{"compound": "Cd6HgTe7", "space_group": "R3m", "system": "-1.5% uniaxial deformation along [0001]", "method": "GGA-PBE", "cell volume per atom [Å³ per atom]": 36.3}
{"compound": "Ag5CuGe2", "space_group": "Pm", "method": "GGA-PBEsol", "ρ [g/cm^3]": 9.655, "mean nearest-neighbour (NN) spacing [Å]": 2.749, "lattice parameter a [Å]": 4.919, "cell parameter along the b axis [Å]": 4.552, "lattice parameter c [Å]": 5.747, "lattice parameter β (conventional cell) [deg]": 90.94}
{"compound": "Ge2SeTe", "system": "sheet, +1.5% biaxial strain in its plane", "method": "HSE06@PBE", "theoretical minimum vertical band gap [eV]": 1.111}
{"compound": "L12 ScGa3", "space_group": "Pm-3m", "method": "SevenNet-l3i5 (machine-learned potential)", "softest optical mode frequency at q = 0 (negative if unstable) [cm-1]": 102.1}
{"compound": "NbWSi4", "space_group": "C2/m", "system": "+1.5% uniaxial deformation along [010]", "method": "PET-OMAD-S (machine-learned potential)", "strain energy [meV per atom]": 2.502, "axial stress under uniaxial loading (tensile positive) [GPa]": 3.805}
{"compound": "CsSc3Au2Te6", "space_group": "C2/m", "system": "-0.75% uniaxial deformation along [010]", "method": "DFT-LDA", "cell volume per atom [Å³ per atom]": 28.7}
{"compound": "GaNbCGe", "space_group": "R3m", "method": "GGA-PBE", "cell volume per atom [Å³ per atom]": 17.4}
{"compound": "HfZrS4", "system": "2D sheet, in-plane strain: +1.5%, biaxial", "method": "HSE", "ionization potential (IP) [eV]": 7.05}
{"compound": "TaZrC2", "space_group": "R-3m", "method": "GGA-PBEsol", "density of states within about 0.2 eV of the Fermi energy [states/eV per atom]": 0.282, "mean carrier speed at the Fermi energy [10⁵ m/s]": 7.276, "Voigt–Reuss–Hill shear modulus [GPa]": 206.0, "VRH Young's modulus [GPa]": 499.5, "C11 [GPa]": 550.9, "C12 [GPa]": 143.0}
{"compound": "Ba2SrPbHf4O12", "space_group": "I4/mmm", "method": "r²SCAN", "cell volume per atom [Å³ per atom]": 14.2}
{"compound": "HfSi", "space_group": "Cmcm", "method": "GGA-PBE", "cell volume per atom [Å³ per atom]": 20.1, "lab value": "HfSi (Pnma): volume 16.97 Å³/atom (diffraction)"}
{"compound": "KBa4Sb3O", "space_group": "I4/mcm", "method": "r2SCAN+D3(BJ)-ATM", "bulk modulus K [GPa]": 29}
{"compound": "WMoSe4", "space_group": "P-6m2", "system": "+1.6% equibiaxial strain in (0001)", "method": "GFN1-xTB (tight binding)", "remark": "doubtful: it relaxed to a cell whose proportions differ from the given one's by over 8%", "strain energy [meV per atom]": 5.343, "mean in-plane stress σ∥ (positive = tensile) [GPa]": 2.683}
{"compound": "Ba3SnTi2O9", "space_group": "P4/mmm", "system": "pressure: 16 GPa", "method": "AM05", "conduction-band effective mass [m0]": 0.59}
{"compound": "zinc blende SiGe", "method": "PET-OMAD-S (machine-learned potential)", "Voigt–Reuss–Hill shear modulus [GPa]": 46.46, "VRH Young's modulus [GPa]": 116.0, "relative energy vs. the P3m1 polymorph [meV per atom]": -4.38, "isotropic Poisson ratio (VRH)": 0.248, "theoretical Vickers hardness (Hv, empirical model) [GPa]": 7.016, "longitudinal sound speed in the polycrystalline material [km s⁻¹]": 5.928}
{"compound": "Ni3AgCu2Sn2", "space_group": "Cmmm", "system": "+1.6% (100) biaxial strain, out-of-plane dimension fixed", "method": "PET-OMat-S (machine-learned potential)", "strain energy [meV per atom]": 6.037, "mean in-plane stress σ∥ (positive = tensile) [GPa]": 4.006}